| compound | space group | case | functional | remark | result | observed |
|---|---|---|---|---|---|---|
| NbNd₂KO₆ | C2/m, monoclinic | - | HSE | 4f levels left out | calculated direct gap Eg^dir 5.27 eV; calculated band-gap energy (incl. SOC) 5.14 eV | - |
| BaSb₂O₄ | C2/m, monoclinic | - | r2SCAN+rVV10 | - | mass per unit volume 5.10 g/cm3; energy relative to competing phases 6 meV/atom; cohesive energy (E_coh) 4.73 eV/atom | - |
| Ba2InGaO5 | Imma | (011) surface | r²SCAN | - | surface energy σ 1.14 J/m² | - |
| Zr₂SiSb₃ | P4̄m2, tetragonal | - | r²SCAN | - | Wulff shape elongation 1; Wulff shape flatness 1.26; area fraction of the dominant facet family in the Wulff shape 32 %; area-averaged γ of the equilibrium crystal shape (ECS) 1.01 J/m²; 5 nm particle formation energy -0.453 eV/atom; sphericity of the equilibrium crystal shape 0.94 | - |
| WNb₃Se₈ | P6₃/mmc, hexagonal | - | r2SCAN+rVV10 | - | exfoliation energy 24.8 meV/Å²; exfoliation energy excluding the vdW contribution 5.75 meV/Å² | - |
| TiOF | P21/c | - | r²SCAN | - | formation energy per atom -3.37 eV/atom | - |
| beta-zinc diphosphide | - | - | HSE06 with spin-orbit coupling where it matters, averaged at 300 K, over all directions | - | average hole effective mass (HSE06) 0.45 m_e | hole mass 4.27 m_e (along a, exciton reflectivity and transmission spectra) |
| AuPd₁₅Sb₄ | P4/mmm, tetragonal | - | r²SCAN | - | formation energy per atom -0.33 eV/atom | - |